DFT results

PBE0 predicts that Sr3YMg8(PO4)8 (P3, #143) (remark: the magnetic order is undecided) has a maximum on-site magnetic moment of 0.09 μB and a magnetic polarization J of 0.02 T.
r²SCAN gives Mn5Fe (Cmmm, #65) a maximum on-site magnetic moment of 3.53 μB, a magnetic polarization J of 0.00 T, a modulus of the electron spin polarization P(EF) of 0.00 % and a ferromagnetic stabilization energy relative to the lowest competing magnetic order of -181 meV per magnetic atom.
r²SCAN gives Fe4Al3Si (I4/mmm, #139) a maximum on-site magnetic moment of 1.78 μB, a magnetic polarization J of 0.00 T, a modulus of the electron spin polarization P(EF) of 0.00 % and a ferromagnetic stabilization energy relative to the lowest competing magnetic order of -36 meV per magnetic atom.
r²SCAN predicts that CsCeS2 (R-3m, #166) (remark: the magnetic order is undecided) has a maximum on-site magnetic moment of 1.00 μB, a magnetic polarization J of 0.09 T and a ferromagnetic stabilization energy relative to the lowest competing magnetic order of 0.0 meV per magnetic atom.
r2SCAN+rVV10 predicts that Mg8Cd16Zn7MnSe32 (I-4, #82) (remark: the magnetic order is undecided) has a maximum on-site magnetic moment of 4.28 μB, a magnetic polarization J of 0.03 T and a ferromagnetic stabilization energy relative to the lowest competing magnetic order of 0.0 meV per magnetic atom.
r2SCAN+U predicts that La3Cu28ZrO48 (Fmm2, #42) (remark: the magnetic order is undecided) has a maximum on-site magnetic moment of 0.86 μB, a magnetic polarization J of 0.01 T and a modulus of the electron spin polarization P(EF) of 41 %.
r²SCAN gives Yb5Si3 (P63/mcm, #193) (remark: the magnetic order is undecided) a maximum on-site magnetic moment of 0.35 μB, a magnetic polarization J of 0.08 T, a modulus of the electron spin polarization P(EF) of 73 % and a ferromagnetic stabilization energy relative to the lowest competing magnetic order of -2 meV per magnetic atom.
r²SCAN predicts that Fe5Co2 (C2/m) has a maximum on-site magnetic moment of 3.00 μB, a magnetic polarization J of 2.49 T, a modulus of the electron spin polarization P(EF) of 24 % and a ferromagnetic stabilization energy relative to the lowest competing magnetic order of 113 meV per magnetic atom.
r²SCAN predicts that Hf3Mn8Al (P3m1, #156) has a maximum on-site magnetic moment of 3.08 μB, a magnetic polarization J of 0.00 T, a modulus of the electron spin polarization P(EF) of 0.00 % and a ferromagnetic stabilization energy relative to the lowest competing magnetic order of -228 meV per magnetic atom.
r²SCAN predicts that CaGd2O4 (Pnma, #62) has a maximum on-site magnetic moment of 6.85 μB, a magnetic polarization J of 0.00 T and a ferromagnetic stabilization energy relative to the lowest competing magnetic order of -4 meV per magnetic atom.
r2SCAN+U predicts that Fe10OF19 (Amm2, #38) has a maximum on-site magnetic moment of 3.95 μB, a magnetic polarization J of 0.03 T and a ferromagnetic stabilization energy relative to the lowest competing magnetic order of -37 meV per magnetic atom.
r²SCAN gives VFe4 (Fmmm) a maximum on-site magnetic moment of 2.75 μB, a magnetic polarization J of 0.00 T, a modulus of the electron spin polarization P(EF) of 0.00 % and a ferromagnetic stabilization energy relative to the lowest competing magnetic order of -10 meV per magnetic atom.
r²SCAN predicts that Ba4Pd (P2/m) (remark: the magnetic order is undecided) has a maximum on-site magnetic moment of 0.02 μB, a magnetic polarization J of 0.02 T and a modulus of the electron spin polarization P(EF) of 2 %.
r²SCAN predicts that Fe5Ni4 (I4/mmm, #139) has a maximum on-site magnetic moment of 2.95 μB, a magnetic polarization J of 1.94 T, a modulus of the electron spin polarization P(EF) of 59 % and a ferromagnetic stabilization energy relative to the lowest competing magnetic order of 34 meV per magnetic atom.
r²SCAN predicts that Hg16Cd15AuO16Se16 (P1, #1) (remark: the magnetic order is undecided) has a maximum on-site magnetic moment of 0.21 μB, a magnetic polarization J of 0.01 T and a ferromagnetic stabilization energy relative to the lowest competing magnetic order of 0.0 meV per magnetic atom.
r2SCANh predicts that Ba2Fe2OS2F2 (I4/mmm, #139) has a maximum on-site magnetic moment of 3.34 μB, a magnetic polarization J of 0.00 T and a ferromagnetic stabilization energy relative to the lowest competing magnetic order of -39 meV per magnetic atom.
r²SCAN gives ordered CoGa0.5Al0.5 (P4/mmm, #123) a maximum on-site magnetic moment of 0.64 μB, a magnetic polarization J of 0.00 T, a modulus of the electron spin polarization P(EF) of 0.00 % and a ferromagnetic stabilization energy relative to the lowest competing magnetic order of -34 meV per magnetic atom.
r2SCANh predicts that Ti15WS32 (R-3m, #166) (remark: the magnetic order is undecided) has a maximum on-site magnetic moment of 0.51 μB and a magnetic polarization J of 0.01 T.
r²SCAN gives RuNb15N16 (Fmm2, #42) (remark: the magnetic order is undecided) a maximum on-site magnetic moment of 1.60 μB, a magnetic polarization J of 0.00 T, a modulus of the electron spin polarization P(EF) of 0.00 % and a ferromagnetic stabilization energy relative to the lowest competing magnetic order of -1 meV per magnetic atom.
r²SCAN predicts that MnFeAl (Pmmm) has a maximum on-site magnetic moment of 3.42 μB, a magnetic polarization J of 1.65 T, a modulus of the electron spin polarization P(EF) of 29 % and a ferromagnetic stabilization energy relative to the lowest competing magnetic order of 7 meV per magnetic atom.
r²SCAN gives Pt31RhS32 (Immm) a maximum on-site magnetic moment of 0.57 μB, a magnetic polarization J of 0.00 T and a ferromagnetic stabilization energy relative to the lowest competing magnetic order of -4 meV per magnetic atom.
r²SCAN predicts that MnPtAl (P63/mmc, #194) has a maximum on-site magnetic moment of 3.96 μB, a magnetic polarization J of 1.05 T, a modulus of the electron spin polarization P(EF) of 1 % and a ferromagnetic stabilization energy relative to the lowest competing magnetic order of 5 meV per magnetic atom.
r²SCAN gives CrSe2 (P-3m1, #164) a maximum on-site magnetic moment of 2.67 μB, a magnetic polarization J of 0.43 T, a modulus of the electron spin polarization P(EF) of 52 % and a ferromagnetic stabilization energy relative to the lowest competing magnetic order of 9 meV per magnetic atom.
HSE06 predicts that TiV2O4 (Cmmm, #65) has a maximum on-site magnetic moment of 2.14 μB, a magnetic polarization J of 0.00 T and a ferromagnetic stabilization energy relative to the lowest competing magnetic order of -229 meV per magnetic atom.
r²SCAN predicts that Re3Fe2Si3 (P63/mcm, #193) has a maximum on-site magnetic moment of 2.14 μB, a magnetic polarization J of 0.00 T, a modulus of the electron spin polarization P(EF) of 0.00 % and a ferromagnetic stabilization energy relative to the lowest competing magnetic order of -116 meV per magnetic atom.
r²SCAN gives BaSr2Ag (Pnma, #62) a maximum on-site magnetic moment of 0.07 μB, a magnetic polarization J of 0.04 T and a modulus of the electron spin polarization P(EF) of 15 %.
r²SCAN predicts that TiFeCo4Si2 (P4/mmm, #123) has a maximum on-site magnetic moment of 3.10 μB, a magnetic polarization J of 1.03 T, a modulus of the electron spin polarization P(EF) of 100 % and a ferromagnetic stabilization energy relative to the lowest competing magnetic order of 13 meV per magnetic atom.
r²SCAN gives Sr2Cr3As2O2 (I4/mmm, #139) a maximum on-site magnetic moment of 3.13 μB, a magnetic polarization J of 0.00 T, a modulus of the electron spin polarization P(EF) of 0.00 % and a ferromagnetic stabilization energy relative to the lowest competing magnetic order of -205 meV per magnetic atom. When it is measured, the ordered moment is 3.1 μB (for Cr, 4 K, neutron powder diffraction).
r²SCAN gives Tl3GdI6 (P21/c) (remark: the magnetic order is undecided) a maximum on-site magnetic moment of 7.01 μB, a magnetic polarization J of 0.19 T and a ferromagnetic stabilization energy relative to the lowest competing magnetic order of 0.0 meV per magnetic atom.
r²SCAN gives TcFe4Al (P-1) a maximum on-site magnetic moment of 2.74 μB, a magnetic polarization J of 1.54 T, a modulus of the electron spin polarization P(EF) of 13 % and a ferromagnetic stabilization energy relative to the lowest competing magnetic order of 10 meV per magnetic atom.
r2SCAN+rVV10 predicts that CrRh7Se36Cl24 (P1, #1) (remark: the magnetic order is undecided) has a maximum on-site magnetic moment of 2.60 μB, a magnetic polarization J of 0.02 T and a ferromagnetic stabilization energy relative to the lowest competing magnetic order of 0.0 meV per magnetic atom.
r²SCAN predicts that Pt7Sn8OsS8 (P1, #1) has a maximum on-site magnetic moment of 0.58 μB, a magnetic polarization J of 0.00 T and a ferromagnetic stabilization energy relative to the lowest competing magnetic order of -17 meV per magnetic atom.